Simulation summary

HSE run on CaMgS2 [Cmcm], (001) surface, 13.7 Å film finished: calculated E_gap = 4.11 eV
HSE06+D3 run on LaFI₂ [P6₃/mmc, hexagonal], isolated sheet, number of layers: 1 finished: calculated E_gap = 3.84 eV
HISS run on MnFeAl₂ (100) surface [I4̄m2, tetragonal], 7.2 Å thin film finished: calculated E_gap = 0.00 eV
HSE run on Ta₂WB₂ (100) surface [P4/mbm, tetragonal], 18.2 Å thin film finished: calculated E_gap = 0.00 eV
HISS+SOC run on RhPt₃In, film, in (001) orientation,, ~8 Å thick ({110} of the parent tetragonal lattice) finished: calculated E_gap = 0.00 eV
mTASK run on PbS₂ (001) surface [Pnnm, orthorhombic], 10.9 Å thin film finished: calculated E_gap = 1.41 eV
r²SCAN+SOC run on L12 Pt3In [Pm-3m], (311) surface, 4.8 Å film finished: calculated E_gap = 0.00 eV [observed: bulk Pt3In (Cu3Au type, Pm-3m): band gap 0 eV (a metal, no gap)]
HSE run on Mg2LaAu4Zn [R-3m] finished: calculated E_gap = 0.00 eV
r²SCAN run on Ca4Co4B3C [I4mm] finished: calculated E_gap = 0.00 eV
PBEsol+D3(BJ) run on Cu₂CdSiO₄ [Pmn2₁, orthorhombic] finished: calculated E_gap = 0.00 eV
HSE03 run on TaW₆ (100) surface [I4/mmm, tetragonal], 6.3 Å thin film finished: calculated E_gap = 0.00 eV
HISS run on Cu₂Bi₂O₂SSe [P4mm, tetragonal] finished: calculated E_gap = 1.65 eV [observed: BiCuOS0.5Se0.5 (alloy, P4/nmm): band gap 0.89 eV (infrared diffuse reflectance)]